Calculated properties

## KLuZnS3 in Cmcm
HSE06+D3 results
volume per atom: 23 A^3/atom

## Li₃YBi₂ intermetallic in P3̄m1
r2SCAN results
volume per atom: 23 A^3/atom

## full-Heusler Pd₂LiSi
r2SCAN results
volume per atom: 13 A^3/atom

## KHg2InO4 in C2/m
r2SCAN results
volume per atom: 18 A^3/atom

## ZnCu₂I₂Cl₄ in P2
r2SCAN+rVV10 results
volume per atom: 31 A^3/atom

## rhodium titanium nitride (RhTi₄N₃) in R3̄m
r2SCAN results
volume per atom: 11 A^3/atom

## Pb₃I₂Cl₄ in R3̄m
r2SCAN+rVV10 results
volume per atom: 33 A^3/atom

## copper nickel oxide (CuNi₃O₄) in I4/mmm
r2SCAN results
volume per atom: 9 A^3/atom

## calcium indium hydride (Ca₂InH₂) in I4/mmm
PBEsol results
volume per atom: 19 A^3/atom

## strontium cobalt tantalum oxide (Sr₄CoTaO₈) in Cmmm
r2SCAN results
volume per atom: 13 A^3/atom

## CuS (copper(II) sulfide) in R3̄m
PBEsol results
volume per atom: 17 A^3/atom
observed: CuS (P63/mmc): volume = 16.82 Å³/atom (55 K, diffraction)

## NaUO₅B in Cm
r2SCAN+rVV10 results
volume per atom: 13 A^3/atom
observed: NaUO5B (Pbcm): volume = 13.28 Å³/atom (diffraction)

## ZrSiSe (zirconium silicon selenide) in P4/nmm
PBEsol results
volume per atom: 18 A^3/atom
observed: volume = 18.30 Å³/atom (diffraction)

## Bi₂Sb₂Te₃ in R3̄m
r2SCAN results
volume per atom: 35 A^3/atom

## lithium silver silicide (Li₆AgSi₂) in P3̄m1
r2SCAN results
volume per atom: 15 A^3/atom

## CuGaS₂ (copper gallium sulfide) in P2₁/m
r2SCAN+rVV10 results
volume per atom: 20 A^3/atom
observed: CuGaS2 (I-42d): volume = 18.75 Å³/atom (diffraction)

## sodium scandium sulfide (Na₃Sc₇S₁₂) in C2/m
r2SCAN results
volume per atom: 21 A^3/atom

## GaAsCl₈ in F4̄3m
r2SCAN+D4 results
volume per atom: 29 A^3/atom

## TiBaO₂F₂ in Cc
r2SCAN results
volume per atom: 14 A^3/atom

## CaTa₂O₆ (calcium metatantalate) in Pnma
r2SCAN results
volume per atom: 12 A^3/atom
observed: volume = 12.41 Å³/atom (diffraction)

## CuBaSi₂P₃ in P2₁/m
r2SCAN+rVV10 results
volume per atom: 21 A^3/atom

## scandium palladium hydride (ScPd₅H₄) in C2
r2SCAN results
volume per atom: 11 A^3/atom

## ordered Ba₀.₅Ca₀.₅Si₂ in P3̄m1
r2SCAN results
volume per atom: 23 A^3/atom

## LaPt₂B₂C (lanthanum platinum borocarbide) in I4/mmm
r2SCAN results
volume per atom: 14 A^3/atom